r2SCAN predicts that NbAuAl2 in P4/mmm, No. 123 (+2% biaxial strain in the (100) plane, other dimensions held) has a DOS within ~0.2 eV of EF of 0.310 states/eV per atom, an average electron speed at the Fermi level of 5.128 10⁵ m/s, an elastic strain energy of 13.09 meV atom⁻¹ and a mean in-plane stress (negative in compression) of 6.201 GPa.
r2SCAN gives GaAl3BAs5 in R3m, No. 160 (remark: without LO-TO splitting) a top zone-centre optical mode of 641 cm^-1.
r2SCAN+D3(BJ) gives Hf3ZrS2Se4Te2 in Cm a mean separation ⟨d⟩ between zirconium and its 6 closest neighbors of 2.687 angstrom and a mean separation ⟨d⟩ between hafnium and its 6 closest neighbors of 2.698 angstrom.
r2SCAN predicts that CsCaH2F in P4/mmm, No. 123 (remark: without LO-TO splitting) has a top zone-centre optical mode of 1024 cm^-1.
optB88-vdW predicts that LaNaOS in P4/nmm has a bulk modulus of 63 GPa.
PET-OMat-S+D3(BJ) (machine-learned potential) predicts that YGaTe3 in Cmc2_1, No. 36 (remark: without LO-TO splitting) has a top zone-centre optical mode of 216 cm^-1.
DD-r2SCANH gives zinc-blende CdTe in F-43m, No. 216 (at 4 GPa) a computed minimum direct band gap of 1.998 eV. Experimentally, CdTe (F-43m) at ambient pressure has a band gap of 1.49 eV (300 K).
LDA gives tetragonal PdO in P42/mmc (+3% uniaxial strain along [001]) a volume of 12.0 Å3/atom. Experiment gives unstrained PdO (P42/mmc) a volume of 12.23 Å³/atom (diffraction).
HSE06 gives CdPb3Te4 in Pmm2, No. 25 (remark: without LO-TO splitting) a top zone-centre optical mode of 120 cm^-1.
r2SCAN predicts that beta-BeO (+4.5% uniaxial strain along [100], other dimensions held) has an elastic strain energy of 15.26 meV atom⁻¹ and a uniaxial stress σ (positive in tension) of 14.92 GPa.
PBEsol gives PbGeSi2O8 in Immm, No. 71 a hole effective mass (harmonic mean over directions) of 1.418 m_e, a VRH shear modulus G of 108.8 GPa, an isotropic Young's modulus in the Voigt–Reuss–Hill (VRH) scheme of 281.0 GPa, a Hill-averaged Poisson ratio of 0.292 and a longitudinal acoustic velocity (polycrystalline average) of 7.482 km/s.
r2SCAN predicts that TaRh2B4 in Immm, No. 71 (-0.75% uniaxial strain along [001]) has a volume of 9.4 Å3/atom.